Calculated properties

Measurements on Sn4Au (η, PtSn4 type, Aea2) find a formation enthalpy of -39.5 kJ/mol, or -0.0819 eV/atom. According to DFT-PBEsol, η-Sn4Au (Ccce, No. 68) (remark: doubtful: it includes the strain energy of another functional's geometry) has an enthalpy of formation of -0.12 eV atom⁻¹. In the lab, Si (Fd-3m) shows a vacancy formation energy of 4 eV (high-purity bulk, annealed in hydrogen). According to DFT (LDA), a neutral vacancy (v_Si) in lonsdaleite silicon (36-site supercell, all Δμ = 0 relative to the elemental phases) (remark: doubtful: it includes the strain energy of another functional's geometry) has an E_form of 3.57 eV. As measured, bulk CuAlSe2 (I-42d) has a band gap of 2.74 eV (single crystal, 77 K, photoreflectance A exciton). According to rev-vdW-DF2, a sheet of CuAlSe2 (Amm2) (2 layers) has a computed E_g of 0.00 eV. According to PET-MAD-S 1.6 (machine-learned potential), Ge7Si5 (Cm, No. 8) has a compression modulus of 76 GPa. At the DFT (LDA) level, Te replacing As (Te_As) (site 3 of 3) in In6PAs5 (P2, No. 3) (substituted fraction x = 1/10) shows a lattice parameter along the a axis of 6.078 angstrom, a b-axis lattice constant of 6.082 angstrom, a unit-cell parameter c of 9.516 angstrom, a ⟨d⟩ from the doped site to its 4 NNs of 2.853 angstrom and a relative change in volume per atom of 3.065 %. At the DFT (LDA) level, Cu4Zr3Si2 (P31m, No. 157) shows an average DOS within approximately ±0.4 eV of the Fermi level of 0.412 states/eV per atom. At the DFT-PBE level, MoW2Si6 (C2/m, No. 12) shows a shortest interatomic distance of 2.594 angstrom. At the DFT-PBEsol level, lithium selenogallate (P-4m2, No. 115) shows a lattice parameter along the a axis of 3.905 angstrom and a unit-cell parameter c of 6.046 angstrom. According to DFT-PBE, the (001) surface of α-Sr2CrO4 (I4/mmm) (19.1 Å film) has a mean nearest-neighbour distance of 2.115 angstrom, a film thickness (nucleus to nucleus) of 16.70 angstrom and a shortest interatomic distance of 1.904 angstrom. At the SevenNet-l3i5 (machine-learned potential) level, ordered CdTe0.75Se0.25 (P-43m, No. 215) shows a mean atomic volume of 34.8 Å^3/atom. At the optB88-vdW level, ordered BeSe0.25S0.75 (P-43m, No. 215) (remark: doubtful) shows a highest Γ-point phonon frequency of the simulation cell of 851.0 cm-1. In experiments on MoBaO3 (Pm-3m), a = 4.04 Å (cubic perovskite). At the DFT-r2SCAN level, cubic perovskite MoBaO3 (Pm-3m, No. 221) shows a lattice parameter along the a axis of 4.042 angstrom. At the DFT-HSE06 level, half-Heusler yttrium platinum bismuthide shows a computed E_g of 0.00 eV. At the DFT (LDA) level, an Al2Ga2InP5(100) slab (Imm2, No. 44) (film 3.9 angstroms in thickness) shows a mean nearest-neighbour distance of 2.296 angstrom, a film thickness (nucleus to nucleus) of 2.682 angstrom and a shortest interatomic distance of 2.264 angstrom. At the MACE-MPA-0 (machine-learned potential) level, SnGeSi4O12 (C2) shows a G_H of 31.27 GPa, a Hill Young's modulus E_H of 72.03 GPa, a highest Γ-point phonon frequency of the simulation cell of 1126 cm-1, a polycrystalline Poisson's ratio ν (Hill average) of 0.152, a v_L (polycrystal) of 4.873 km s⁻¹ and a transverse wave speed c_T in a polycrystalline solid of 3.123 km s⁻¹. At the DFT-r2SCAN level, a Ru2LuSi2(100) slab (I4/mmm, No. 139) (film 4.2 angstroms in thickness) shows a work function φ of 4.47 eV.